Formula  Space group  Case  Method  Result  lab value
β-CuSCN  R3m  -  DFT-HSE06  theoretical band gap 3.5 eV  band gap = 3.6 eV (beta, hexagonal (rhombohedral), powder, UV-visible absorption)
Al2SbAs(11-20) slab  R3m, no. 160  -  r2SCAN+rVV10  surface energy 0.8 J/m²  -
CdAl2SiSb4  I-42m, no. 121  -  an optimally tuned hybrid (PBE-based)  tuned share of exact exchange at short range 27.5 %; spread of the Wannier function that it's tuned on 4.82 Å²  -
AuInO2  C2/m, no. 12  -  DFT-r2SCAN  volume 15 Å³ per atom  -
SrMnGe  P4/nmm, no. 129  -  DFT-HSE06  theoretical band gap 0.3 eV  -
CdZnAsI  Pna2_1, no. 33  -  r2SCAN+rVV10  net moment 0.0 μB per atom  -
RaAg2GeS4  I222  (001) surface  r2SCAN+rVV10  surface energy 0.5 J/m²  -
Sr2CaONF  Imm2, no. 44  -  DFT-r2SCAN  volume 17 Å³ per atom  -
CuAu2TaTe4  P-42m, no. 111  hydrogen interstitial (H_{i})  the study of a defect in HSE06 (with r2SCAN+rVV10's lattice and size correction)  formation energy of interstitial H⁺ at the valence-band top, from H2 gas, by HSE06 1.75 eV  -
Hf2Pt2SnGe  P-4m2, no. 115  -  DFT-HSE06  theoretical band gap 1.4 eV  -
LiMgSn2Ta3WO16  P1, no. 1  -  DFT-r2SCAN  share of the equilibrium shape on its main form of face 20 %  -
MgSnP2(0 1 0) slab  Pna2_1, no. 33  -  DFT-r2SCAN  ionization potential 5.7 eV  -
AcCoSi3  I4mm, no. 107  -  DFT-r2SCAN  net moment 0.0 μB per atom  -
TiMoCo2Si2  Pmn2_1, no. 31  -  DFT-r2SCAN  shear modulus 130 GPa; Young's modulus 329 GPa  -
NdFe2Si2(0 0 1) slab  I4/mmm, no. 139  -  DFT-r2SCAN  surface energy 1.8 J/m²  -
Mo3S8  P3m1, no. 156  -  r2SCAN+rVV10  static permittivity that screens a point charge 7.4  -
Mg5Sn3Si2P10(1 2 0) slab  I-4, no. 82  -  r2SCAN+rVV10  surface energy 1.1 J/m²  -
orthorhombic LaTiO3  Pnma  -  DFT-r2SCAN  net moment 0.0 μB per atom  LaTiO3 (phase not stated): saturation moment per atom = 0.0014 μB (4.2 K, weak ferromagnet)
Zr4NiGe  I422  (310) surface, no spin  DFT-PBEsol  work function 3.9 eV  -
Y2AgGaO5  P31m, no. 157  -  DFT-r2SCAN  hole self-trapping energy 0.22 eV; depth of the self-trapped hole's level 1.52 eV  -
BaZr2N3  P-3m1, no. 164  -  DFT-r2SCAN  volume 15 Å³ per atom  -
MgNiGa(0 0 1) slab  P4/nmm, no. 129  -  DFT-r2SCAN  work function 3.1 eV  -
CsK6Lu7Hf5O24  P1, no. 1  -  DFT-r2SCAN  density 6.47 g/cm³; energy above competing phases 49 meV/atom; cohesive energy 6.43 eV/atom  -
Nb4Al2C3(0001) slab  P6_3/mmc, no. 194  -  the study of adsorption in HSE06 (starting from r2SCAN's structures)  adsorption energy of H by HSE06 -0.55 eV  -